BEEF-vdW run on trigonal hafnium zirconium molybdenum telluride HfZrMoTe6 (P3m1) finished: density of states within about 0.2 eV of the Fermi energy = 0.431 states/eV per atom
HSE12s run on orthorhombic At1 O2 Sb1 (Cmcm) (remark: doubtful) finished: density of states within about 0.2 eV of the Fermi energy = 0.244 states/eV per atom
PET-OMat-S (machine-learned potential) run on rhombohedral cobalt platinum silicide Co3PtSi4 (R3) finished: mean atomic volume = 11.8 Å3/atom
DFT-LDA run on Hf2TiAl (Fm-3m) (remark: doubtful) finished: mean atomic volume = 18.0 Å3/atom
DFT (r2SCAN) run on monoclinic O4 Sb1 Sc1 (P2/c) finished: ΔEf = -2.56 eV atom⁻¹
PET-OMat-S (machine-learned potential) run on tetragonal TiIrPt2 intermetallic (P4/mmm) finished: mean atomic volume = 15.0 Å3/atom
hybrid DFT (HSE06) run on kesterite-type Cu2ZnSnS4, uniaxial strain ε = +1% along [001] (remark: without LO-TO splitting) finished: maximum zone-center phonon frequency (no LO-TO splitting) = 353 cm^-1; vs lab value: unstrained Cu2ZnSnS4 (I-4): highest zone-centre phonon = 352 cm⁻¹ (single crystal, polarised Raman scattering)
rev-vdW-DF2 run on monoclinic Ba1 In2 Se1 Te3 (C2) (remark: doubtful: it includes the strain energy of another functional's geometry) finished: enthalpy of mixing ΔH_mix from the I422 end members BaIn2Te4 and BaIn2Se4 = 11.06 meV per atom